First-principles data

SrMgPt2Si2 (space group P-3m1) | vdW-DF-cx | calculated band gap 0.00 eV
CrIr2 (space group C2/m) | r²SCAN | calculated band gap 0.00 eV
Hf2CN (space group I41/amd) | LDA | calculated band gap 0.00 eV
Li2InAlSeS3 (space group Cm) | HSE06 | calculated band gap 2.99 eV
MnP-type PdSi (space group Pnma) | r²SCAN | calculated band gap 0.00 eV; vs measured: band gap = 0 eV (B31, a metal, no gap)
BaAl2O4 (space group I4_1/a) | HSE06 | calculated band gap 4.06 eV; vs measured: BaAl2O4 (P63): band gap = 5.8 eV (approximate)
GaAl4As2P3 (space group I-4m2) | TM | calculated band gap 1.32 eV
CaHe2HfF6 (space group Fm-3m) | PBEsol | calculated band gap 7.72 eV
VPd2Pt (space group P4/mmm), -2.4% biaxial strain in the (100) plane, other dimensions held | HISS | calculated band gap 0.00 eV
TaIrCoAl (space group R3m), -3% biaxial strain in the (110) plane, other dimensions held | HSE06 | calculated band gap 0.92 eV
zincblende GaP (space group F-43m) | r²SCAN | calculated band gap 1.85 eV; vs measured: band gap = 2.26 eV (300 K)
BaTeSe2 (space group P4mm), +2% biaxial strain in the (001) plane, other dimensions held | HSE03 | calculated band gap 0.00 eV